Computed values

We ran PBE on the (110) chalcopyrite AlCuTe<sub>2</sub> surface (8.5 Å film) and found that its computed band gap is 0.87 eV. In the lab, bulk AlCuTe2 (I-42d) shows a band gap of 2.06 eV.

When the (11-20) rhombohedral GaScMgO<sub>4</sub> surface [No. 160] (8.2 Å film) is calculated with PBEsol, the electron affinity is 2.68 eV.

When a germanium-on-nitrogen substitution (site 2 of 4) in α-Si<sub>3</sub>N<sub>4</sub> (1 in 16) is calculated with PBE (remark: doubtful), the total spin magnetic moment of the cell is 0.500 μB and the max. atomic spin moment m<sub>s</sub> is 0.406 μB.

We ran PET-MAD-S 1.6+D3(BJ) (machine-learned potential) on the (010) orthorhombic ordered In<sub>0.5</sub>Sc<sub>0.5</sub>N surface [No. 33] (7.0 Å film) and found that its surface energy is 1.80 J/m^2.

We ran PBEsol+D3 on a nanosheet of trigonal ordered In<sub>0.5</sub>Ga<sub>0.5</sub>Se [No. 156] (3 layers) and found that its computed E<sub>g</sub>^dir is 0.761 eV.

We ran LDA on Bi3SbS6 [Cm] (remark: doubtful: it includes the strain energy of another functional's geometry) and found that its E<sub>form</sub> is -0.36 eV per atom.

When tetragonal AlCo<sub>2</sub>Fe<sub>3</sub> [No. 123] is calculated with PBEsol (remark: without LO-TO splitting), the ω<sub>max</sub>(Γ) is 335 1/cm.

We ran MACE-MPA-0 (machine-learned potential) on MgCdSe2 [P3m1] and found that its volume is 28.7 Å^3/atom.

When a nanosheet of trigonal FeI<sub>2</sub> [No. 164] (4 layers) is calculated with rev-vdW-DF2 (remark: not the ground state), the WF is 5.15 eV.

When the (110) L10 FeNi surface [No. 123] (3.5 Å film) is calculated with LDA, the magnetic moment is 1.76 μB/atom.

When a (10-10) film of CdSe (about 11 Å thick, with Te for the outermost Se) is calculated with LDA, the ionization potential is 5.20 eV.

When In2Ga4ScAlO12 [P1] is calculated with r2SCAN, the conduction-band effective mass is 0.29 mₑ.

When an iodine-on-selenium substitution in a sheet of SiSSe (1 in 12) is calculated with PBE (remark: doubtful), the total spin magnetic moment of the cell is 0.328 μB and the max. atomic spin moment m<sub>s</sub> is 0.010 μB.

When the (10-10) wurtzite GaN surface [No. 186] (5.5 Å film) is calculated with PBEsol, the computed E<sub>g</sub>^dir is 2.010 eV. When bulk GaN (wurtzite, P63mc) is measured, the band gap is 3.45 eV (298 K).

We ran HSE06@PBE on the (100) β-AlGaO<sub>3</sub> surface [No. 12] (17.7 Å film) and found that its computed band gap is 4.76 eV. Measurements on AlGaO3 (alloy, R-3c) find a band gap of 6.45 eV (film, XPS energy-loss onset).

When the (10-10) trigonal SnRb<sub>2</sub>F<sub>6</sub> surface [No. 164] (10.7 Å film) is calculated with HSE06@PBE, the computed band gap is 7.64 eV.